Computed values

r2SCAN+rVV10 predicts that BeHg2Te3 (space group Cmc21, no. 36) has an incompressibility of 48 GPa.
r2SCAN gives Rb2PtAs2 (space group Cmcm) a formation energy per atom of -0.62 eV/atom.
r2SCAN gives CaSeO3 (space group P21) a ρ of 3.31 g/cm³, an energy relative to competing phases of 14 meV atom⁻¹ and a cohesive energy E_c of 4.65 eV/atom.
r2SCAN predicts that layered hexagonal MoMgN2 has a magnetization M of 0.00 μB per atom.
AMSET (on r2SCAN's bands) predicts that ordered ZnSe0.8S0.2 (space group R3m, no. 160) (light: 450, lifetime: 1, gap: G0W0, bands: semilocal) has a μ_n in the cell of 411.0 cm²/Vs and a μ_h in the photovoltaic cell of 51.3 cm²/Vs.
r2SCAN predicts that Ag2PtMg3 (space group P-3m1, no. 164) has a formation energy per atom of -0.45 eV/atom.
PBEsol+DMFT at 600 K gives OsBiSr2O6 (space group C2/m, no. 12) a magnetic-ion PDOS normalized to the total DOS at the poorer DMFT gap edge (0 when the gap is absent or determined by a wide band) of 66 %.
r2SCAN gives the (110) surface of Ca5Ac2 (space group I4/mmm) a vacuum work function of 2.73 eV.
r2SCAN gives the (110) NiY4Ge8 surface (space group Pmm2, no. 25) (NSP calculation) an E_surf of 1.09 J/m2.
r2SCAN predicts that NaGd4S5 (space group I4/m) has a V/N of 21.9 Å^3/atom.
PBEsol+DMFT at 600 K with a fixed double counting gives Ga4Mn3 (space group C2/m, no. 12) a magnetic-ion PDOS normalized to the total DOS at the poorer DMFT gap edge (0 when the gap is absent or determined by a wide band) of 0.00 % and an average long-lived magnetic moment of the Mn atoms from DMFT of 2.89 μB.
PBEsol gives rock-salt ScS (space group Fm-3m) a ρ of 3.75 g/cm³, an energy relative to competing phases of 19 meV atom⁻¹ and a density of states at the Fermi energy of 0.50 per eV per atom. Measurements on ScS (Fm-3m) find a density of 3.59 g/cm³ (pycnometry).
r2SCAN predicts that Ba2OBr2 (space group Ibam, no. 72) has a G of 10 GPa and a Young's modulus E of 28 GPa.
HSEsol gives SrY2O4 (space group Pnma) a calculated VBM–CBM gap of 5.24 eV. Experimentally, it has a band gap of 6.1 eV (vacuum-ultraviolet reflectance).
AFQMC on cohesion (with the RPA's size correction) gives BaNaBO3 (space group C2/m, no. 12) an AFQMC atomization energy per atom of 5.642 eV/atom and a relative correlation contribution to the cohesive energy of 30 %.
r2SCAN+rVV10 predicts that NaCaSiO4H (space group P21, no. 4) has a V/N of 11.5 Å^3/atom. Experiment gives NaCaSiO4H (P21) a volume of 11.62 Å³/atom (diffraction).
rev-vdW-DF2 gives PbTlSe2 (space group Pmmn, no. 59) a V/N of 28.6 Å^3/atom.
r2SCAN+rVV10 gives Ir5Rh (space group P4/mmm, no. 123) a V/N of 14.0 Å^3/atom.
r2SCAN gives TaHfC2 (space group R-3m, no. 166) a ρ of 13.58 g/cm³, an energy relative to competing phases of -14 meV atom⁻¹, a cohesive energy E_c of 8.32 eV/atom and a density of states at the Fermi energy of 0.27 per eV per atom. As measured, Ta0.5Hf0.5C (alloy, rock salt, Fm-3m) has a density of 13.6 g/cm³ (X-ray diffraction).
r2SCAN predicts that the (001) IrSr2N2 surface (space group I4/mmm, no. 139) has a vacuum work function of 1.57 eV.
AFQMC on cohesion (with the RPA's size correction) gives elpasolite Rb2NaAlF6 (space group Fm-3m) an AFQMC atomization energy per atom of 4.63 eV/atom and a relative correlation contribution to the cohesive energy of 26 %.
r2SCAN predicts that TlSe-type In0.5Ga0.5Te has a V/N of 30.9 Å^3/atom.
r2SCAN gives NiNbB3 (space group Cmcm, no. 63) a V/N of 8.8 Å^3/atom.
r2SCAN gives AgPt4Fe3 (space group P4/mmm, no. 123) a V/N of 14.5 Å^3/atom.